DFT results

Formula; Symmetry; System; Method; Remark; Volume [Å³/atom]; observed
Ni3Eu2; P-3m1; -; SevenNet-l3i5 (machine-learned potential); doubtful: it relaxed to a cell whose proportions differ from the given one's by over 8%; 25.3; -
C17H15NO4; P1; at 4.5 GPa; r2SCAN+D4; -; 7.8; C17H15NO4 (P1) at ambient pressure: volume 10.02 Å³/atom (293 K, diffraction)
Ni3Pt4Mo; I4/mmm; -; DFT (r2SCAN); -; 13.6; -
Li2CdSiS2Te2; C2; -; SG4; -; 24.2; -